Computed values

With r²SCAN+rVV10, we obtain for HfTiTe3 (P2_1/m) a maximum integrated spin magnetization within an atomic sphere of 0.86 μ_B.

With r²SCAN+U, we obtain for Ba3CoNb2O9 (P-3m1) a maximum integrated spin magnetization within an atomic sphere of 2.65 μ_B. Measurements on Ba3CoNb2O9 (P-3m1) find an ordered moment of 1.02 μB (for Co, 0.244 K, neutron powder diffraction).

Calculations on Sc5Ga (Cm) with DFT-r2SCAN yield a maximum integrated spin magnetization within an atomic sphere of 0.38 μ_B.

Calculations on Mn3RuN (Pmmm) with DFT-r2SCAN yield a maximum integrated spin magnetization within an atomic sphere of 3.06 μ_B.

With DFT-r2SCAN, we obtain for Nb2CoZn3 (P6_3/mmc) a maximum integrated spin magnetization within an atomic sphere of 1.68 μ_B, an avg. spin splitting (VBM − 1 eV to VBM) of 0.040 eV, an average spin splitting within 1 eV above the conduction band minimum of 0.081 eV, a maximum current spin polarization of 0.0 % and an energy difference E_non-AM − E_AM between the most stable non-altermagnetic and altermagnetic orders of 10 meV per magnetic atom.

Calculations on SrMg2NiF8 (Cmmm) with r²SCAN+U yield a maximum integrated spin magnetization within an atomic sphere of 1.76 μ_B.

Calculations on V12Al3Sn (Pmmm) with DFT-r2SCAN yield a maximum integrated spin magnetization within an atomic sphere of 1.09 μ_B and an energy difference E_non-AM − E_AM between the most stable non-altermagnetic and altermagnetic orders of -5.6 meV per magnetic atom.

With r²SCAN+U, we obtain for NiFe(PO4)2 (P21/m) a maximum integrated spin magnetization within an atomic sphere of 3.98 μ_B.

Calculations on PuPd5Al2 (I4/mmm) with DFT-r2SCAN yield a maximum integrated spin magnetization within an atomic sphere of 4.73 μ_B.

Calculations on Na2MnPuS4 (P2/m) with DFT-r2SCAN yield a maximum integrated spin magnetization within an atomic sphere of 4.35 μ_B.

With r²SCAN+U, we obtain for Mn2Ti3Nb(PO4)6 (R3) a maximum integrated spin magnetization within an atomic sphere of 4.35 μ_B.

Calculations on SrNi2(PO4)2·2H2O (C2/m) with r²SCAN+U yield a maximum integrated spin magnetization within an atomic sphere of 1.72 μ_B and an energy difference E_non-AM − E_AM between the most stable non-altermagnetic and altermagnetic orders of -4.8 meV per magnetic atom.

Calculations on CaAgMgF6 (P4_2nm) with DFT-r2SCAN yield a maximum integrated spin magnetization within an atomic sphere of 0.60 μ_B and an energy difference E_non-AM − E_AM between the most stable non-altermagnetic and altermagnetic orders of -6.8 meV per magnetic atom.

Calculations on FePd9Cu2 (P4/mmm) with DFT-r2SCAN yield a maximum integrated spin magnetization within an atomic sphere of 3.57 μ_B.

With r²SCAN+U, we obtain for KNaFeO3 (C2/c) a maximum integrated spin magnetization within an atomic sphere of 3.10 μ_B.

With r²SCAN+U, we obtain for KFe3(HAsO4)2(AsO4)2 (C2/c) a maximum integrated spin magnetization within an atomic sphere of 4.01 μ_B and an energy difference E_non-AM − E_AM between the most stable non-altermagnetic and altermagnetic orders of -7.1 meV per magnetic atom.